DFT results

At the DFT (PBEsol) level, Mg3ZnO4 [Pmmm] (remark: without LO-TO splitting) shows a highest optical phonon frequency at Γ of 565 cm⁻¹.
According to DFT (PBEsol), W₂Ru₅Ni [Amm2] (remark: without LO-TO splitting) has a highest optical phonon frequency at Γ of 264 cm⁻¹.
At the PET-OMAD-S (machine-learned potential) level, Hf₂AuAg [Pmma] (remark: without LO-TO splitting) shows a highest optical phonon frequency at Γ of 163 cm⁻¹.
At the PET-MAD-S 1.6 (machine-learned potential) level, SbGa₄PAs₄ [R3m] (remark: without LO-TO splitting) shows a highest optical phonon frequency at Γ of 336 cm⁻¹.
According to PET-MAD-S 1.6+D3(BJ) (machine-learned potential), Ag₂ZnSiSeTe₃ [Cm] (remark: without LO-TO splitting) has a highest optical phonon frequency at Γ of 367 cm⁻¹.
At the HISS level, V₃In [P4/mmm] (remark: without LO-TO splitting) shows a highest optical phonon frequency at Γ of 302 cm⁻¹.
At the MACE-MPA-0 (machine-learned potential) level, Ga₂BiSbO₈ [Immm] (remark: without LO-TO splitting) shows a highest optical phonon frequency at Γ of 690 cm⁻¹.
At the MACE-MPA-0 (machine-learned potential) level, Cu₂BiMnSe₄ [I4̄2m] (remark: without LO-TO splitting) shows a highest optical phonon frequency at Γ of 180 cm⁻¹.
At the MACE-MPA-0 (machine-learned potential) level, HfTaNb [P3m1] (remark: without LO-TO splitting) shows a highest optical phonon frequency at Γ of 127 cm⁻¹.
At the PET-OMat-S (machine-learned potential) level, Hf₄CrFe₃ [P4/mmm] (remark: without LO-TO splitting) shows a highest optical phonon frequency at Γ of 238 cm⁻¹.
At the PET-OMat-S (machine-learned potential) level, Cd₃Hg₂STe₄ [R3m] (remark: without LO-TO splitting) shows a highest optical phonon frequency at Γ of 227 cm⁻¹.
At the MACE-MPA-0 (machine-learned potential) level, TiNbRh₂Cu [Ama2] (remark: without LO-TO splitting) shows a highest optical phonon frequency at Γ of 275 cm⁻¹.
At the SevenNet-l3i5 (machine-learned potential) level, W5Mn [Cmmm] (remark: without LO-TO splitting) shows a highest optical phonon frequency at Γ of 199 cm⁻¹.
At the MACE-MPA-0 (machine-learned potential) level, ZnGeSe₃ [R3̄] (remark: without LO-TO splitting) shows a highest optical phonon frequency at Γ of 220 cm⁻¹.
At the PET-OMat-S (machine-learned potential) level, Cr₈Ir [I4/mmm] (remark: without LO-TO splitting) shows a highest optical phonon frequency at Γ of 352 cm⁻¹.
According to DFT (PBEsol), Ni₂CoAl₄ [R3̄m] (remark: without LO-TO splitting) has a highest optical phonon frequency at Γ of 329 cm⁻¹.
At the PET-OMat-S (machine-learned potential) level, Pt5CuSi [P4/mmm] (remark: without LO-TO splitting) shows a highest optical phonon frequency at Γ of 360 cm⁻¹.
At the rVV10 level, CClN [R3m] (remark: without LO-TO splitting) shows a highest optical phonon frequency at Γ of 2173 cm⁻¹. In experiments on CClN (Pmmn), the highest zone-centre phonon is 2210 cm⁻¹ (polycrystal, 78 K, Raman).
At the GFN1-xTB (tight binding) level, GeCSn₆ [Cmm2] (remark: without LO-TO splitting) shows a highest optical phonon frequency at Γ of 489 cm⁻¹.
At the PET-OMat-S (machine-learned potential) level, Mn₂Hf₂CSi₂ [I4/mmm] (remark: without LO-TO splitting) shows a highest optical phonon frequency at Γ of 657 cm⁻¹.
At the DFT (PBEsol) level, monoclinic HfO2 [P21/c] (-2.25% biaxial strain in the (001) plane, other dimensions held) (remark: without LO-TO splitting) shows a highest optical phonon frequency at Γ of 815 cm⁻¹. When unstrained HfO2 (P21/c) is measured, the highest zone-centre phonon is 773 cm⁻¹ (Raman scattering).
According to SevenNet-0 (machine-learned potential), NaIrF₆ [R3̄m] (remark: without LO-TO splitting) has a highest optical phonon frequency at Γ of 627 cm⁻¹.
According to PET-OMat-S (machine-learned potential), Rb₂InBr₄Cl [I4mm] (remark: without LO-TO splitting) has a highest optical phonon frequency at Γ of 297 cm⁻¹.
At the PET-OMat-S+D3(BJ) (machine-learned potential) level, C₈H₆N₂S₆ [P2₁/c] (remark: without LO-TO splitting) shows a highest optical phonon frequency at Γ of 3096 cm⁻¹.
According to PET-OMat-S (machine-learned potential), ZnHgSi2P4 [I-4] (remark: without LO-TO splitting) has a highest optical phonon frequency at Γ of 474 cm⁻¹.
According to DFT (PBEsol), Mn₂IrRh₂PtAl₂ [P4̄m2] (remark: without LO-TO splitting) has a highest optical phonon frequency at Γ of 349 cm⁻¹.
At the DFT (PBEsol) level, ZnTiH6 [Fm-3m] (remark: without LO-TO splitting) shows a highest optical phonon frequency at Γ of 1820 cm⁻¹.
At the r2SCAN meta-GGA level, K₇In₅Sb₄O₁₆ [P2] (remark: without LO-TO splitting) shows a highest optical phonon frequency at Γ of 646 cm⁻¹.
At the r2SCAN meta-GGA level, an atomically thin sheet of AlSe (in-plane ε_xx = ε_yy = -1%) (remark: without LO-TO splitting) shows a highest optical phonon frequency at Γ of 465 cm⁻¹.
At the MACE-MPA-0 (machine-learned potential) level, MoMn₂AlB₄ [Pmmm] (remark: without LO-TO splitting) shows a highest optical phonon frequency at Γ of 829 cm⁻¹.
According to DFT (PBEsol), NaZnF₃ [R3c] (remark: without LO-TO splitting) has a highest optical phonon frequency at Γ of 501 cm⁻¹.
According to MACE-MPA-0 (machine-learned potential), CaY₂TiP₄ [P2/m] (remark: without LO-TO splitting) has a highest optical phonon frequency at Γ of 334 cm⁻¹.